How well do first-principles methods describe Cs2OsBr6 (Fm-3m)?

Lattice constant a. Experiment gives 10.576 Å (single crystal, 80 K, single-crystal X-ray diffraction), 10.646 Å (single crystal, 250 K, single-crystal X-ray diffraction) and 10.71 Å. Calculations give 10.56 Å with DFT-PBEsol.